Calculated properties

According to DFT-LDA, tetragonal Ti2HfCN2 (I4/mmm) has a mean atomic volume of 10.1 A^3/atom.
At the DFT (PBE) level, rhombohedral Y2C (R-3m) ((0001) biaxial strain, ε = -2%) shows a mean atomic volume of 22.3 A^3/atom. As measured, unstrained Y2C (R-3m) has a volume of 22.71 Å³/atom (diffraction).
At the r2SCAN+rVV10 level, cubic LiZnP (F-43m) (-0.75% strain applied along the [111] axis) shows a mean atomic volume of 15.3 A^3/atom. Experiment gives unstrained LiZnP (F-43m) a volume of 16.08 Å³/atom (diffraction).
At the PET-OMAD-S (machine-learned potential) level, trigonal ordered Mg0.5Zn0.5O (P3m1) shows a mean atomic volume of 11.9 A^3/atom.
At the DFT (PBEsol) level, hexagonal Au2BiSn (P-6m2) shows a mean atomic volume of 23.9 A^3/atom.
According to r2SCAN meta-GGA, AlB2-type ScB2 has a mean atomic volume of 10.1 A^3/atom. Experiment gives it a volume of 10.08 Å³/atom (diffraction).
At the Stillinger-Weber (force field) level, wurtzite ZnTe (P63mc) shows a mean atomic volume of 28.4 A^3/atom. Experiment gives it a volume of 27.59 Å³/atom (diffraction).
At the DFT (PBEsol) level, HgZn2S2Te (P3m1) shows a mean atomic volume of 24.2 A^3/atom.
According to PET-OMAD-S (machine-learned potential), trigonal ordered Cd0.5Mg0.5S0.5Se0.5 (P3m1) has a mean atomic volume of 25.4 A^3/atom.
According to PBEsol+D3, tetragonal ZnF2 has a mean atomic volume of 11.5 A^3/atom. Measurements on it find a volume of 11.55 Å³/atom (diffraction).
At the DFT (PBEsol) level, rhombohedral InBPSb (R3m) shows a mean atomic volume of 21.5 A^3/atom.
At the PET-OMAD-S (machine-learned potential) level, tetragonal TaN (I41md) shows a mean atomic volume of 10.7 A^3/atom. When TaN (P6/mmm) is measured, the volume is 11.28 Å³/atom (diffraction).
At the PET-MAD-S 1.6 (machine-learned potential) level, rhombohedral BeZnSe2 (R3m) ((0001) biaxial strain, ε = +0.5%) shows a mean atomic volume of 20.1 A^3/atom.
According to DFT (PBEsol), trigonal GaAl2P2As (P3m1) ((0001) biaxial strain, ε = +3%) has a mean atomic volume of 22.1 A^3/atom.
At the DFT (PBEsol) level, rocksalt CaSe (Fm-3m) ((001) biaxial strain, ε = -2%) shows a mean atomic volume of 24.4 A^3/atom.
According to revTPSS, zincblende CdS (F-43m) ((001) biaxial strain, ε = -2.4%) has a mean atomic volume of 25.4 A^3/atom. When unstrained CdS (F-43m) is measured, the volume is 24.81 Å³/atom (diffraction).
At the vdW-DF-cx level, hexagonal CuIr (P-6m2) shows a mean atomic volume of 13.2 A^3/atom.
According to r2SCAN meta-GGA, alpha-Ti (P63/mmc) has a mean atomic volume of 17.3 A^3/atom. As measured, it has a volume of 17.64 Å³/atom (diffraction).
At the DFT (PBE) level, A7 Sb ((10-10) biaxial strain, ε = -1%) shows a mean atomic volume of 32.1 A^3/atom. In the lab, unstrained Sb (R-3m) shows a volume of 30.14 Å³/atom (diffraction).
At the PET-OMat-S (machine-learned potential) level, cubic RbIn (Fd-3m) shows a mean atomic volume of 37.6 A^3/atom.
At the PET-MAD-S 1.6 (machine-learned potential) level, rock-salt SrS (Fm-3m) shows a mean atomic volume of 27.7 A^3/atom. When SrS (Fm-3m) is measured, the volume is 27.26 Å³/atom (diffraction).
At the DFT (PBEsol) level, sphalerite-type CdSe ((111) biaxial strain, ε = +2.4%) shows a mean atomic volume of 29.0 A^3/atom. Experimentally, unstrained CdSe (P63mc) has a volume of 28.05 Å³/atom (diffraction).
According to DFT (PBEsol), α-Ta2C (+3% strain applied along the [0001] axis) has a mean atomic volume of 13.8 A^3/atom. Measurements on unstrained Ta2C (P-3m1) find a volume of 13.77 Å³/atom (293 K, diffraction).
According to WC, A15 Nb3Os (Pm-3n) has a mean atomic volume of 16.7 A^3/atom. When it is measured, the volume is 16.93 Å³/atom (diffraction).
At the DFT (PBEsol) level, rhombohedral LuBS3 (R-3c) shows a mean atomic volume of 20.4 A^3/atom.
According to DFT (PBEsol), 3R-AgInO2 (under an applied pressure of 5 GPa) has a mean atomic volume of 14.1 A^3/atom. Measurements on AgInO2 (R-3m) at ambient pressure find a volume of 14.63 Å³/atom (diffraction).
According to r2SCAN meta-GGA, rhombohedral PdNiSi4 (R-3m) has a mean atomic volume of 14.5 A^3/atom.
At the r2SCAN meta-GGA level, AuPd2Sn (P-6m2) shows a mean atomic volume of 18.1 A^3/atom.
At the DFT (PBEsol) level, cubic BN (F-43m) shows a mean atomic volume of 5.9 A^3/atom. Measurements on BN (F-43m) find a volume of 5.91 Å³/atom (diffraction).
At the DFT (PBEsol) level, cubic TaTi3C4 (Pm-3m) shows a mean atomic volume of 10.2 A^3/atom.
According to PET-MAD-S 1.6 (machine-learned potential), hexagonal AgGa (P-6m2) has a mean atomic volume of 17.2 A^3/atom. Measurements on AgGa (Pm-3m) find a volume of 15.94 Å³/atom (diffraction).
At the PET-OMAD-S (machine-learned potential) level, L12 ScAl3 (Pm-3m) shows a mean atomic volume of 16.9 A^3/atom.